Computed values

Formula, Symmetry, Case, Theory, Remark, Result, experimental value
CsCuMgSe₂, "Cmme, orthorhombic", -, HSE06, doubtful: it includes the strain energy of another functional's geometry, formation energy -1.1 eV atom⁻¹, -
ordered CuGaTe₁.₅S₀.₅, "C2, monoclinic", -, PBEsol, -, compression modulus 62 GPa, -
cubic spinel germanium(IV) nitride, -, at 10 GPa, r²SCAN, -, cell volume per atom 10 Å³/atom, -
LiO₆Pb₂Sc, "R3, rhombohedral", -, r²SCAN, doubtful, harmonic average of the effective mass of holes over crystal directions 2.767 m_0, -
MgO₂Sn, "I4mm, tetragonal", under biaxial strain of +0.5% in the (100) plane, rVV10, -, E(ε) − E(0) 0.129 meV/atom; mean in-plane normal stress in the tension-positive convention 0.235 GPa, -
AgHfPdSn, "F4̄3m, cubic", -, PBEsol, -, lowest optical-branch frequency at the BZ center (negative for an imaginary mode) 96.12 cm-1, -
AgGaSe2, P-4m2, -, PBEsol, -, cell volume per atom 24 Å³/atom, AgGaSe2 (I-42d): volume 24.42 Å³/atom (diffraction)
CsCl-type CoSc, -, -, HISS, -, max. atomic spin moment ms 1.570 Bohr magnetons, -
Ir₆TiW, "P4/mmm, tetragonal", -, HSE06, -, calculated energy band gap 0.0 eV, -
AlC₃Ge₂NSn, "Pm, monoclinic", -, r²SCAN, -, cell volume per atom 13 Å³/atom, -
Hf₄InRh, "P4/mmm, tetragonal", -, r2SCAN+D3(BJ), -, cell volume per atom 20 Å³/atom, -
PdSi₂Zr₂, "Immm, orthorhombic", -, AM05, -, electronic density of states near the Fermi level (within about 0.2 eV) 0.633 states/eV per atom, -
LiAlI₄ (lithium aluminum iodide), "I4̄, tetragonal", -, PBEsol, -, Debye temperature from elastic constants 91.93 K, -
ordered AlP₀.₆As₀.₂Sb₀.₂, "R3m, rhombohedral", -, MS1, -, harmonic average of the effective mass of holes over crystal directions 0.301 m_0, -
Cl₆InRbSn, "P312, trigonal", -, optPBE-vdW, -, electron effective mass 1.05 m_0, -
HfMoTa₄, "P1̄, triclinic", -, rev-vdW-DF2, -, electronic density of states near the Fermi level (within about 0.4 eV) 1.185 states/eV per atom, -